Calculated properties

Calculations on neutral interstitial boron (B(i)) in Cu3Au-type Ag3Au (supercell size: 32 atoms, chemical potential limit: Au-rich) with DFT (PBE) (remark: doubtful) yield a formation energy E_f of 1.88 eV. Calculations on a thin (111)-oriented layer of Pt3Zn (with a thickness of about 9 Å) with revPBE yield a density of states within about 0.2 eV of the Fermi energy of 0.958 states/eV per atom. Calculations on the (100) surface plane of NaMnP (P4/nmm) (slab thickness = 11.1 Å) with r2SCAN meta-GGA (remark: doubtful) yield a work function φ of 2.91 eV. Calculations on InGaAlP3 (P3m1) with DFT (PBEsol) (remark: without LO-TO splitting) yield a highest Γ-point phonon frequency of 435 cm^-1. Measurements on PbI2 (P63mc) find an optical gap of 2.58 eV (nanostructure, 3 layers, 3 nm, 4 K, exciton photoluminescence peak wavelength). Calculations on a 2D sheet of 4H-plumbous iodide (P6_3mc) (2 ML) with PBE0@PBE yield a calculated minimum direct band gap of 3.877 eV. With rev-vdW-DF2, we obtain for ordered BiSbSe0.5Te2.5 (Pm) a ΔEf of -0.20 eV/atom. Calculations on the (11-20) surface of FeCoNi (P3m1) (6.1 Å film) with PET-OMat-S (machine-learned potential) yield a surface energy per unit area of 2.38 J/m². Calculations on Hf substituting for Nb in Nb2W2Mo (I4/mmm) (25% Hf) with DFT (PBE) yield a density of states within about 0.4 eV of the Fermi energy of 0.630 states/eV per atom. With RPBE, we obtain for a thin (110)-oriented layer of wolfram (W) (ca. 11 Å thick, outermost tungsten exchanged for molybdenum) a density of states within about 0.2 eV of the Fermi energy of 0.781 states/eV per atom. Experiment gives SnO2 (P42/mnm) a formation enthalpy of -138.8 kcal/mol (rutile). With DFT-LDA, we obtain for rutile tin(IV) oxide (P4_2/mnm) (remark: doubtful: it includes the strain energy of another functional's geometry) a ΔEf of -2.03 eV/atom. Calculations on the (001) surface plane of rock-salt scandium(III) nitride (Fm-3m) (slab thickness = 18.0 Å) with r2SCAN meta-GGA (remark: doubtful: it includes the strain energy of another functional's geometry) yield a surface energy per unit area of 1.33 J/m². Calculations on the (010) surface plane of PdNiSi2 (P2_1/m) (slab thickness = 3.4 Å) with DFT (PBE) yield a work function φ of 4.56 eV. Calculations on the (11-20) surface plane of ordered Ba0.5Sr0.5F2 (R-3m) (slab thickness = 6.5 Å) with HSE06@PBE yield an electron affinity (EA) of 0.80 eV. In the lab, MnZn3 (α) shows an ordered moment of 2.5 μB (for Mn, neutron diffraction). Calculations on MnZn3 (P63/mmc) with AM05 yield a density of states within about 0.2 eV of the Fermi energy of 0.440 states/eV per atom, a spin polarisation near the Fermi level of -23.08 % and a highest spin magnetic moment among all atomic sites of 3.211 Bohr magnetons. Calculations on the (110) surface of tetragonal GeS2 (I-42d) (11.8 Å film) with DFT (PBEsol) yield a mean nearest-neighbour distance of 2.188 Å, a slab thickness d between the centres of the outermost atoms of 11.65 Å and a shortest interatomic distance of 2.036 Å. Calculations on a 2D sheet of BiInSe3 (P2_1/m) (1 ML) with PBE+D3(BJ) yield a cleavage energy Ecl of 0.38 J/m².